According to r2SCAN, chalcopyrite magnesium silicon nitride (+3% biaxial strain in (001), no Poisson relaxation) has an E(ε) − E(0) of 23.16 meV atom⁻¹ and a mean in-plane stress σ$_∥$ (positive = tensile) of 11.35 GPa. At the r2SCAN level, PbTe$_2$Zn (space group P$\bar{4}$m2) shows a mean atomic volume of 37 Å3/atom. According to PBEsol, wurtzite-stannite CZSiS (+1.5% biaxial strain in (001), no Poisson relaxation) (remark: doubtful) has an orientationally averaged electronic relative permittivity ε$_r$,∞ of 7.686 and an orientationally averaged refractive index in the long-wavelength limit of 2.772. At the SevenNet-l3i5 (machine-learned potential) level, CdHf$_2$Mg$_2$O$_8$Zn (space group Imm2) (constrained to the Mg$_2$ZnCdPt$_2$O$_8$ lattice) (remark: without LO-TO splitting) shows a highest-frequency Γ mode without LO–TO splitting of 690 cm-1. At the HSE06 level, Al$_3$RuTi$_2$ (space group P3m1) shows an E$_f$ of -0.3 eV atom⁻¹. According to GLLB-SC, GaAl2As3 (space group I-4m2) has a theoretical bandgap energy of 2.2 eV. At the r²SCANh level, BaNiO3 (space group P63mc) (+2% biaxial strain in the (0001) plane) shows a theoretical bandgap energy of 2.8 eV. At the MS1 level, Ag$_2$InTa (space group P4mm) (constrained to the ZrAg$_2$In lattice) shows a D(E) averaged from about 0.2 eV below to about 0.2 eV above E$_F$ of 0.473 states/eV per atom and an avg. Fermi velocity v$_F$ of 5.498 10⁵ m/s. At the r2SCAN level, Bi$_2$Mn$_2$Sr (space group P$\bar{3}$m1) (remark: not the ground state) shows an E$_f$ of -0.4 eV atom⁻¹. According to LDA, CaAl2Se4 (space group I422) has a theoretical bandgap energy of 2.5 eV. At the r2SCAN level, Nb3Co2Mg3 (space group P-62m) (remark: without LO-TO splitting) shows a highest-frequency Γ mode without LO–TO splitting of 339 cm-1. According to r2SCAN, VIr3 (space group Pm-3m) (at 9 GPa) has a lattice parameter a of 3.779 Å, a ρ of 19.32 g cm⁻³, an average nearest-neighbour interatomic distance of 2.672 Å, a shortest bond length from Ir to its first coordination sphere of 2.672 Å, a maximum first-shell Ir–neighbour separation r$_{max}$ of 2.672 Å and a change in cell volume of -2.414 %. As measured, VIr3 (Pm-3m) at ambient pressure has a = 3.81 Å (diffraction). According to r2SCAN, Cr$_2$NbW (space group Fm$\bar{3}$m) has an E$_f$ of 0.1 eV atom⁻¹. According to HLE16, BiO$_8$VY$_2$ (space group I$\bar{4}$m2) has a m$_e$* of 1.05 m₀. According to r²SCAN+rVV10, CdI$_6$Pb$_2$ (space group P$\bar{3}$1m) (at 1.5 gigapascals) has a mean atomic volume of 38 Å3/atom. At the BEEF-vdW level, CaIn$_4$La (space group Imm2) shows an E$_f$ of -0.4 eV atom⁻¹. At the HSE06 level, AsHfY (space group P4/nmm) shows a mean atomic volume of 22 Å3/atom. According to r²SCAN0, Ba$_4$Hf$_3$O$_{10}$ (space group I4/mmm) has a theoretical minimum direct band gap of 6.424 eV. At the BEEF-vdW level, Hg4Cd3Se2Te5 (space group R3m) shows an E$_f$ of -0.2 eV atom⁻¹. At the PBEsol level, MnP-type PdSi (space group Pnma) (-3% biaxial strain in the (001) plane, other dimensions held) (remark: without LO-TO splitting) shows a highest-frequency Γ mode without LO–TO splitting of 418 cm-1. At the PET-OMAD-S+D3(BJ) (machine-learned potential) level, Cd$_3$Hg$_2$Se$_5$ (space group R3m) (constrained to the Cd$_3$Hg$_2$S$_5$ lattice) shows a frequency of the lowest Γ-point optical mode (negative values denote imaginary frequencies) of -26.62 cm-1. At the MACE-MPA-0 (machine-learned potential) level, CMgTa$_2$ (space group R3m) shows an elastic stiffness coefficient c$_{44}$ of 39.86 GPa, a Poisson's ratio (Hill) of 0.316, a polycrystalline longitudinal sound velocity of 4.452 km/s, a polycrystalline shear wave velocity of 2.307 km/s and a Debye temperature (elastic) of 308.2 K. According to LDA+U, AuNiO$_2$ (space group R$\bar{3}$m) has a mean atomic volume of 11 Å3/atom. At the PBEsol+DMFT level, rhombohedral LN (space group R3c) (-2% (0001) biaxial strain) shows a largest long-lived d-shell local moment in the paramagnetic state of 0.000 Bohr magnetons and a maximum short-time (τ = 0) d-shell moment of 1.359 Bohr magnetons.